First-principles data

Compound & Space group & Case & lab value & Method & Remark & Result \\
\hline
Na2HgSnSe4 & I-4 & (100) surface, 13.5 Å film & - & TM & - & VBM depth below vacuum 5.60 eV \\
FeB₄ (iron tetraboride) & Pnnm & (001) surface plane, slab thickness = 9.0 Å & - & LDA & - & WF 5.65 eV \\
GeSe & R-3m & sheet, 1 layer & GeSe (Pnma): smallest direct gap 1.52 eV (nanostructure, 4 layers, diffuse reflectance) & HSE06 & - & calculated smallest direct gap 3.269 eV; hole effective mass mh* harmonically averaged over directions 1.609 mₑ \\
Cr2PdTe6 & P-31m & - & - & LDA & doubtful: it includes the strain energy of another functional's geometry & formation energy per atom -0.11 eV/atom \\
cubic hafnium(IV) nitride & I4̄3d & substitutional Ir impurity at the Hf site, sublattice concentration 1/12 & - & mBEEF & doubtful: it includes the strain energy of another functional's geometry & substitution energy 7.49 eV \\
Mo5Al3 & I4/mcm & (001) surface, 4.4 Å film & - & GGA-PBEsol & - & surface formation energy 2.38 J/m2 \\
SiTe (silicon monotelluride) & P3̄m1 & nanosheet, 1 monolayer & - & MS-PBEl & doubtful: it includes the strain energy of another functional's geometry & formation energy per atom 0.09 eV/atom \\
Rh2Ni5Al7 & P2/m & neutral Al vacancy (site 4 of 4), 28-atom cell & - & SOGGA & - & D(E) averaged from about 0.4 eV below to about 0.4 eV above EF 0.458 states/eV per atom \\
Cu3AsSSe3 & Cm & Ge substituting for As, 1 in 4 & - & PET-OMAD-S (machine-learned potential) & - & substitution energy -0.95 eV \\
FeYF₆ & C2/m & - & - & LDA & doubtful & electron effective mass 5.09 mₑ \\
RuLaBa₂O₆ & R3̄ & substitutional C impurity at the O site, sublattice concentration 1/18 & - & r²SCAN & not the ground state & substitution energy 5.85 eV \\
Ni₂MnS₆ & C2/m & nanosheet, 1 monolayer & - & LDA & - & largest atomic spin magnetic moment 2.655 μ_B \\
Al₃Zn₄CuLa₂ & P4̄m2 & neutral Cu on the Al site (5-fold site), 30 atoms per supercell, pure elements as reference & - & GGA-PBEsol & - & formation enthalpy 0.62 eV \\
Fe₂Cs₂IBr₅ & Cm & - & - & PBEsol+DMFT & - & long-time d-shell moment in the paramagnet (maximum over sites) 3.827 μ_B; maximum equal-time d-shell moment 3.852 μ_B \\
Ag3SbSe3Te & R3m & - & - & HSE06 & - & calculated band gap 1.59 eV \\
TaTiO₄ & Cmm2 & substitutional Sn impurity at the Ti site (site 2 of 3), sublattice concentration 1/6 & - & HSE06 & - & D(E) averaged from about 0.4 eV below to about 0.4 eV above EF 0.035 states/eV per atom; spin polarization around the Fermi energy 50.11 %; total magnetization of the cell 4 μ_B; largest atomic spin magnetic moment 0.769 μ_B \\
Ti3Hf2C2N3 & R-3m & - & - & SCAN+rVV10 & - & D(E) averaged from about 0.4 eV below to about 0.4 eV above EF 0.309 states/eV per atom \\
Hf₂CN₄(112̄0) slab & P3̄m1 & slab thickness = 5.3 Å & - & HSE06 & - & VBM depth below vacuum 5.43 eV \\
rutile molybdenum dioxide & P4₂/mnm & - & - & HSE06 & - & D(E) averaged from about 0.2 eV below to about 0.2 eV above EF 0.081 states/eV per atom; spin polarization around the Fermi energy 100 % \\
Au₆Cu₂Ti₃Zr & I4mm & - & - & r²SCAN & - & formation energy per atom -0.43 eV/atom \\
TiPt2Al & P4/mmm & - & - & GGA-PBEsol & - & D(E) averaged from about 0.4 eV below to about 0.4 eV above EF 0.704 states/eV per atom \\
NbAlMg₄O₈ & F4̄3m & neutral Al vacancy, 56 atoms per supercell, pure elements as reference & - & r²SCAN & - & formation enthalpy 13.58 eV \\
AlIr₂W(110) slab & P4/mmm & slab thickness = 6.0 Å & - & r²SCAN & - & D(E) averaged from about 0.2 eV below to about 0.2 eV above EF 0.707 states/eV per atom \\
MnNi5Zn6 & Immm & (001) surface, 16.9 Å film & - & HISS & - & D(E) averaged from about 0.2 eV below to about 0.2 eV above EF 0.234 states/eV per atom; spin polarization around the Fermi energy -10.23 %; largest atomic spin magnetic moment 4.210 μ_B \\
CaTi2Ir3 & P4/mmm & neutral Ir interstitial, 54-atom cell & - & rMS-RPBEl & doubtful & D(E) averaged from about 0.4 eV below to about 0.4 eV above EF 0.530 states/eV per atom \\
InAu₈ & C2/m & - & - & r²SCAN & - & calculated band gap 0.00 eV \\
Al₅Ni₂(001) slab & C2/c & slab thickness = 6.6 Å & - & r²SCAN & doubtful: it includes the strain energy of another functional's geometry & surface formation energy 1.59 J/m2 \\
MgV4GaC2 & P-6m2 & (11-20) surface, 4.4 Å film & - & HSEsol & - & D(E) averaged from about 0.2 eV below to about 0.2 eV above EF 0.482 states/eV per atom \\
FeCo2Ni & R3m & (11-20) surface, 3.7 Å film & - & BLYP & - & magnetic moment per atom 1.78 μB per atom \\
beta-Y2Si2O7 & C2/m & Pt substituting for Si, 1 in 6 & - & r²SCAN & - & substitution energy 10.76 eV \\
Mo3RuIrPt & Amm2 & neutral Ru-on-Pt antisite (site 1 of 2), 36-atom cell, from the pure elements & - & N12 & doubtful: it includes the strain energy of another functional's geometry & formation enthalpy 0.38 eV \\
InAuNi₂(100) slab & I4̄m2 & slab thickness = 5.7 Å & - & GGA-PBEsol & - & WF 4.65 eV \\